DFT results

Crystal; Symmetry; Theory; V/N [Å³ per atom]; experimental value
ScTi4B6C2; No. 166; DFT-r2SCAN; 9.4; -
vanadium oxytrifluoride (VOF3); No. 88; DFT-r2SCAN; 12.9; VOF3 (P21/c): volume 13.02 Å³/atom (183 K, diffraction)
LuBeCrO4; No. 62; DFT-r2SCAN; 10.7; -
Cs7NbBi4; No. 31; DFT-r2SCAN; 50.5; -
CoBe2Al4; No. 63; DFT-r2SCAN; 12.4; -
iridium ditelluride (IrTe2); No. 164; rev-vdW-DF2; 24.6; IrTe2 (C2): volume 23.77 Å³/atom (100 K, diffraction)
MgV2B6; No. 166; DFT-r2SCAN; 8.1; -
TmZrPtAgSn2; No. 160; r2SCAN+rVV10; 22.5; -
V2WO8; No. 19; r2SCAN+U; 14.2; -
SrOs2RhIrB4; No. 3; DFT-r2SCAN; 12.9; -
CaUO4; R-3m; r2SCAN+U; 12.7; -
TaCrGe; No. 189; DFT-PBEsol; 14.2; -